Calculated properties

AgCu in Pm-3m, #221 by HSE06 hybrid DFT (remark: doubtful) → mean Fermi velocity ⟨v_F⟩ 14.77 10⁵ m/s
VGe in P2_13, #198 by LAK → N(E) within ~0.4 eV of E_F 0.550 states/eV per atom
ordered Cd0.25Hg0.25Zn0.5Te in P-4m2, #115 by DD-r²SCANH → calculated smallest valence-to-conduction band gap at the same k-point 1.454 eV
ordered Sn0.125Ge0.125Si0.75 in Pm, #6 by DFT (PBEsol) → maximum phonon frequency at Γ (simulation cell) 496.6 cm-1, ΔE_mix vs. P2/m SnSi3 and P2/m GeSi3 2.416 meV atom⁻¹
BeCu2BrCl3 in Cm, -2.4% biaxial strain in the (010) plane by DFT (PBEsol) → cell volume per atom 19.8 Å3/atom
YAgSeS in P3m1 by r2SCAN meta-GGA → calculated smallest valence-to-conduction band gap at the same k-point 2.196 eV
Ru2PtAl3 in Cmmm by DFT-LDA (remark: doubtful: it includes the strain energy of another functional's geometry) → E_f -0.85 eV/atom
Pt4Pd6LiNi in I4/mmm, #139 by r2SCAN meta-GGA → ρ 14.31 g cm⁻³, mean distance to the closest neighbouring atom 2.662 Å, a-axis length 3.902 Å, c lattice constant 22.62 Å, ⟨d⟩ from the Ni site to its 12 NNs 2.630 Å
rock-salt HfN in Fm-3m, +1.6% uniaxial strain along [111], other dimensions held by r2SCAN meta-GGA → N(E) within ~0.2 eV of E_F 0.302 states/eV per atom, mean Fermi velocity ⟨v_F⟩ 10.89 10⁵ m/s, in-plane Drude plasma frequency 9.153 eV, Drude plasma frequency for light polarized along c 9.289 eV, ρ_0λ averaged over transport directions 6.683 10⁻¹⁶ Ω m², basal-plane ρλ 6.796 10⁻¹⁶ Ω m²; vs measured: HfN (Fm-3m): plasma energy 7.3 eV (film, 295 K, Drude-Lorentz fit to published optical spectra), plasma energy 8.09 eV (film, 295 K, Drude-Lorentz fit to published optical spectra)
In2LuAlS6 in R3, #146 by r2SCAN meta-GGA → cell volume per atom 21.3 Å3/atom
θ-MnN in I4/mmm, +3% uniaxial strain along [110] by DFT (PBEsol) → calculated E_g 0.00 eV
W2IrRh in P4/mmm, #123 by HSE06 hybrid DFT → E_f -0.29 eV/atom
TaMoIr10 in C2/m by OFR2 (remark: doubtful: it includes the strain energy of another functional's geometry) → E_f -0.32 eV/atom
Li6S2Se in I4/mmm, #139, +1.5% biaxial strain in the (001) plane, other dimensions held by r2SCAN meta-GGA → calculated E_g 3.68 eV
γ-silicon nitride in Fd-3m, #227, +3% biaxial strain in the (111) plane by sX-LDA → calculated smallest valence-to-conduction band gap at the same k-point 3.746 eV, total energy per atom referenced to zero strain 38.92 meV atom⁻¹, mean in-plane normal stress in the tension-positive convention 25.14 GPa; vs measured: unstrained Si3N4 (c (cubic), Fd-3m): band gap 4.8 eV
copper niobate in P-1, #2 by DFT (PBEsol) (remark: not the ground state) → E_f -2.19 eV/atom